| compound | symmetry | method | remark | formation energy [eV per atom] | observed |
|---|---|---|---|---|---|
| orthorhombic Ta<sub>3</sub>Mo | Immm | SevenNet-0 (machine-learned potential) | - | -0.2 | - |
| monoclinic NiAu<sub>2</sub>Ag | Cm | DFT (PBEsol) | - | 0.1 | - |
| tetragonal BaCuSn<sub>3</sub> | I4mm | optB88-vdW | - | -0.4 | - |
| BaMgAu2Zn | I-4m2 | DFT (PBEsol) | - | -0.5 | - |
| tetragonal Ti<sub>2</sub>Cd | I4/mmm | BEEF-vdW | - | 0.0 | - |
| orthorhombic Y<sub>4</sub>OS<sub>3</sub> | Cmmm | DFT-LDA | - | -2.4 | - |
| trigonal SrZn<sub>2</sub>F<sub>6</sub> | P-31m | hybrid DFT (HSE06) | - | -3.0 | - |
| In6GaP4As3 | R3m | r2SCAN+D3(BJ)-ATM | - | -0.4 | - |
| BaZnGa2Ge | I-4m2 | optB88-vdW | doubtful: it includes the strain energy of another functional's geometry | -0.4 | - |
| orthorhombic BaYAuTe<sub>3</sub> | Cmcm | MACE-MPA-0 (machine-learned potential) | - | -1.3 | - |
| monoclinic calcium pyrovanadate (Ca<sub>2</sub>V<sub>2</sub>O<sub>7</sub>) | C2/m | BLYP | doubtful: it includes the strain energy of another functional's geometry | -3.0 | Ca2V2O7 (P-1): formation enthalpy -3083.4 kJ/mol, or -2.9052 eV/atom (298 K) |
| orthorhombic LaAuIn<sub>2</sub>Si | Imm2 | WC | doubtful: it includes the strain energy of another functional's geometry | -0.4 | - |
| orthorhombic CsK<sub>4</sub>ClI<sub>4</sub> | Immm | hybrid DFT (HSE06) | - | -1.8 | - |
| tetragonal ScTi<sub>2</sub>InC | P4/mmm | optB88-vdW | - | -0.6 | - |
| orthorhombic GdMoN<sub>3</sub> | Cmcm | DFT (PBEsol) | - | -1.0 | - |
| IrNiCu | P3m1 | DFT-LDA | doubtful: it includes the strain energy of another functional's geometry | 0.1 | - |
| trigonal AuGeBi | P3m1 | SOGGA | - | 0.0 | - |
| rhombohedral SnHgSe<sub>2</sub> | R3m | r2SCAN+rVV10 | - | -0.2 | - |
| monoclinic NaLiCdI<sub>4</sub> | P2/m | BLYP | doubtful: it includes the strain energy of another functional's geometry | -1.0 | - |
| rhombohedral Ga<sub>4</sub>AlSb<sub>2</sub>As<sub>3</sub> | R3m | PET-OMat-S (machine-learned potential) | - | -0.2 | - |
| L12 Pt<sub>3</sub>Al | - | RPA@r2SCAN | - | -0.7 | Pt3Al (P4/mbm): formation enthalpy -280 kJ/mol (quoted from the de Boer 1988 and Pretorius 1991 compilations) |
| tetragonal Nb<sub>5</sub>Ru | P4/mmm | mBEEF | - | -0.2 | - |
| monoclinic Sc<sub>2</sub>MoAl<sub>2</sub>Ga | C2/m | hybrid DFT (HSE06) | - | -0.5 | - |
| SnGe3STe3 | Pm | N12 | - | -0.1 | - |